H4PbNCl3 (R3) / LDA / conduction-band effective mass: 0.51 m_0
LaNdIn2O2 (Imma) / SevenNet-0 (machine-learned potential) / bulk modulus K: 57 GPa
CaLa₂InN (P4/mmm) / HSE / ΔE_f: -0.92 eV per atom
La3In2 (Immm) / HSEsol+SOC / mean atomic volume: 31.0 Å³/atom
LaSc₂Cu (P4mm) / SevenNet-l3i5 (machine-learned potential) (remark: without LO-TO splitting) / highest Γ-point phonon frequency: 185 cm⁻¹
Au₅In (R32) / BEEF-vdW / mean atomic volume: 19.3 Å³/atom
AgAlSiTe2Se2 (C2) / GGA-PBEsol / ΔE_f: -0.34 eV per atom
SrMgGa₂ (R3m) / GGA-PBEsol / ρλ figure of merit for basal-plane transport: 23.47 10⁻¹⁶ Ω m² / ρλ product along [001]: 15.32 10⁻¹⁶ Ω m² / Poisson's ratio ν_H in the Hill approximation: 0.259 / longitudinal wave velocity of the polycrystalline aggregate: 3.935 km s⁻¹ / aggregate shear-wave velocity V_S: 2.243 km s⁻¹ / θ_D from the mean sound velocity: 252.5 K
RbZn₅ (P6/mmm) / rev-vdW-DF2 / mean atomic volume: 20.9 Å³/atom
NbWIr₆ (P6̄m2) / HISS+SOC / calculated energy gap: 0.00 eV
TaRhRu (P63/mmc) / PBEsol+DMFT / calculated energy gap: 0.00 eV
Ga5PAs4 (I-4m2) / evGW0@PBEsol / calculated energy gap: 1.59 eV; vs lab value: Ga5PAs4 (alloy, F-43m): band gap 1.62 eV (300 K)
ordered MgS₀.₂₅Te₀.₇₅ (R3m) / PET-OMAD-S (machine-learned potential) / mean atomic volume: 30.4 Å³/atom
In₂C₃N₆ (R32) / GGA-PBEsol / bulk modulus K: 92 GPa
lithium niobite (R3m) / MACE-MPA-0 (machine-learned potential) / mean atomic volume: 10.2 Å³/atom; vs lab value: LiNbO2 (P63/mmc): volume 9.66 Å³/atom (diffraction)
ordered HgAs₁.₂₅P₀.₇₅ (P1) / GGA-PBEsol / bulk modulus K: 55 GPa
InGa2Al3P6 (Pmm2), on the lattice of InGa2Al3As6 / DD-PBE0 / calculated E_g (direct): 1.823 eV
CdHfN₂ (I4̄2d) / GGA-PBEsol (remark: without LO-TO splitting) / highest Γ-point phonon frequency: 758 cm⁻¹
SrAlPd₂Ga (I4̄m2) / GGA-PBEsol / mean atomic volume: 19.7 Å³/atom
Y₂CN₂O₂ (P3̄m1), +3% biaxial strain in the (0001) plane, other dimensions held / r²SCAN / calculated energy gap: 4.20 eV
Ti₃ReNi₂ (P4/mmm), +3% uniaxial strain along [100] / MS-B86bl / mean atomic volume: 14.1 Å³/atom
Ge₅SSeTe₃ (Cm), -1% biaxial strain in the (001) plane / LDA / mean atomic volume: 23.4 Å³/atom
SrCdOTe (Cmc21) / r²SCAN / conduction-band effective mass: 0.22 m_0
Al₅PAs₃Sb (Imm2) / PET-MAD-S 1.6+D3(BJ) (machine-learned potential) (remark: without LO-TO splitting) / highest Γ-point phonon frequency: 426 cm⁻¹
rhombohedral barium titanate (R3m) / GGA-PBEsol (remark: doubtful: two programs disagree under PBEsol) / total (electronic + ionic) dielectric constant: 56.9; vs lab value: static permittivity 500 (trigonal, 173 to 203 K, approximate, below 1e8 Hz)
hafnium diselenide (P2₁/c) / r²SCAN+D3(BJ)-ATM / mean atomic volume: 22.9 Å³/atom
Ta₄Mo (R3̄m), +0.75% uniaxial strain along [11-20] / GGA-PBEsol (remark: without LO-TO splitting) / highest Γ-point phonon frequency: 207 cm⁻¹
lanthanum fluorosulfide (R3̄m) / r²SCAN / a-axis length: 4.278 Å / c lattice constant: 26.41 Å / theoretical density: 4.521 g/cm^3 / mean nearest-neighbour (NN) spacing: 2.685 Å; vs lab value: LaSF (tetragonal PbFCl type, P4/nmm): density 5.54 g/cm³ (X-ray density)
Ga₅PN₃Sb (Imm2) / PET-OMat-S (machine-learned potential) (remark: doubtful: it relaxed to a cell whose proportions differ from the given one's by over 8%) / lowest zone-center optical phonon frequency (negative if imaginary): 41.01 cm⁻¹
Na₂InGaS₄ (I4̄) / GGA-PBEsol / θ_D from the mean sound velocity: 214.2 K
MoNiAl₂ (P4/mmm) / GGA-PBEsol (remark: doubtful: differences from other cells or methods may come from unequal k-meshes, smearings or other settings) / VRH shear modulus G: 81.68 GPa / VRH-averaged elastic modulus E: 212.5 GPa / C11: 248.6 GPa / C12: 139.2 GPa / C13: 145.6 GPa / C33: 243.7 GPa
ScTlTe₃ (Cmc2₁), on the lattice of ScInTe3 / r²SCAN+D3(BJ) / mean nearest-neighbour (NN) spacing: 2.860 Å / average nearest-neighbor distance at the 4-coordinate Tl site: 2.866 Å